| compound | symmetry | experiment | method | volume [Å³ per atom] |
|---|---|---|---|---|
| monoclinic MnNiSi2 | P21, no. 4 | - | r2SCAN | 11.3 |
| triclinic V4O5F7 | P1, no. 1 | - | r2SCAN+U | 12.3 |
| orthorhombic Na2GeO3 | Cmc21, no. 36 | volume 13.78 Å³/atom (diffraction) | r2SCAN | 13.7 |
| hexagonal YCo4B | P6/mmm, no. 191 | volume 12.54 Å³/atom (diffraction) | r2SCAN | 12.3 |